{"compound": "SrCaO2", "space_group": "P-6m2", "method": "rigid-ion Morse (force field)", "volume [Å³ per atom]": 15.3}
{"compound": "hexagonal cadmium(II) telluride", "space_group": "P6_3mc", "experiment": "CdTe (F-43m): volume 34.01 Å³/atom (diffraction)", "method": "PET-MAD-S 1.6 (machine-learned potential)", "volume [Å³ per atom]": 35.2}
{"compound": "SnPbSi6C4Ge4", "space_group": "Pm", "method": "PET-MAD-S 1.6 (machine-learned potential)", "volume [Å³ per atom]": 16.8}
{"compound": "PtAl7", "space_group": "Fmmm", "method": "DFT (PBEsol)", "volume [Å³ per atom]": 15.5}